Simulation summary

| crystal | symmetry | case | functional | result | measured |
|---|---|---|---|---|---|
| CrNiAs | P6̄2m, No. 189 | - | DFT (r2SCAN) | largest atomic magnetic moment 3.19 Bohr magnetons; μ_0M_s 0.91 T; unsigned degree of spin polarisation at EF 17 %; energetic preference for ferromagnetism over the lowest-lying alternative ordering 78 meV per magnetic atom | ordered moment = 1.25 μB (powder, for Cr, neutron diffraction), saturation moment per atom = 0.3713 μB (powder, 4.2 K, SQUID magnetometry) |
| Nb₂AsTe₂ | R3̄m, No. 166 | - | r2SCAN+rVV10 | net spin moment 0.00 Bohr magnetons per atom | - |
| Ba₄MnO₅ | P1̄, No. 2 | - | r2SCAN+U | net spin moment 0.00 Bohr magnetons per atom | - |
| KNbSe₂ | P6₃/mmc, No. 194 | no spin | DFT (r2SCAN) | mass per unit volume 5.25 g cm⁻³; cohesive energy per atom 4.27 eV atom⁻¹ | - |
| MnSn₃Se₄ | R3, No. 146 | - | DFT (r2SCAN) | atomic volume 27.2 Å3/atom | - |
| Cu₃O₄ | I4₁/amd, No. 141 | - | DFT (r2SCAN) | net spin moment 0.43 Bohr magnetons per atom | - |
| ZrTe₃ | P2₁/m, No. 11 | - | r2SCAN+rVV10 | enthalpy of formation -0.83 eV atom⁻¹ | - |
| Ba₂Ca₃Sb₃ | P6₃/mcm, No. 193 | - | DFT (PBE) | atomic volume 37.3 Å3/atom | - |
| LiSrInP2 | I-4m2 | - | hybrid DFT (HSE06) | calculated Eg^dir 1.47 eV; mass per unit volume 4.13 g cm⁻³; decomposition energy (negative if stable) 93 meV atom⁻¹ | - |
| Ba₂CuO₂(CO₃) | I4̄2m, No. 121 | - | DFT (r2SCAN) | atomic volume 14.2 Å3/atom | - |
| LiBe₂AlTe₄ | I4̄2m, No. 121 | - | hybrid DFT (HSE06) | calculated energy gap 2.83 eV | - |
| NCl₅ | R3m, No. 160 | - | r2SCAN+D3 | calculated energy gap 2.11 eV | - |
| CsKGeI6 | I-4 | - | r2SCAN+rVV10 | calculated energy gap 0.35 eV | - |
| Cu₃PS₄ | Pmn2₁, No. 31 | - | r2SCANh | calculated energy gap 2.19 eV | - |
| Li₂C₂O₄ | P1̄, No. 2 | - | G0W0 from r2SCAN | calculated difference between the direct and fundamental G0W0 band gaps without excitonic effects 0.27 eV | - |
| Mg₂CdZnS₄ | Pm, No. 6 | - | HSEsol | calculated Eg^dir 3.19 eV; mass per unit volume 3.33 g cm⁻³; decomposition energy (negative if stable) 37 meV atom⁻¹ | - |
| LiCuSi | Fmmm | - | DFT (r2SCAN) | enthalpy of formation -0.19 eV atom⁻¹ | - |
| NaIn(TeO3)2 | Pbca | - | r2SCAN+rVV10 | mass per unit volume 5.49 g cm⁻³; decomposition energy (negative if stable) 4 meV atom⁻¹; cohesive energy per atom 4.10 eV atom⁻¹ | - |
| Cu₂BeO₃ | I4̄m2, No. 119 | - | DFT (r2SCAN) | mass per unit volume 5.43 g cm⁻³; decomposition energy (negative if stable) 29 meV atom⁻¹ | - |
| BaY₂O₄ | Cmcm, No. 63 | - | DFT (PBE) | mass per unit volume 5.60 g cm⁻³; decomposition energy (negative if stable) 38 meV atom⁻¹; cohesive energy per atom 6.50 eV atom⁻¹ | - |
| Li₂MnO₂ | I2₁2₁2₁, No. 24 | - | DFT (r2SCAN) | atomic volume 10.0 Å3/atom | Li2MnO2 (P-3m1): volume = 9.38 Å³/atom (diffraction) |
| CaC2-type LuC₂ | - | - | DFT (r2SCAN) | bulk modulus B 132 GPa | - |
| LiNiRhF₆ | P4₂nm, No. 102 | - | DFT (PBE) | mass per unit volume 4.55 g cm⁻³; decomposition energy (negative if stable) -20 meV atom⁻¹; cohesive energy per atom 4.04 eV atom⁻¹ | - |
| CoCl2 | P-3m1 | - | r2SCAN+rVV10 | net spin moment 0.50 Bohr magnetons per atom | - |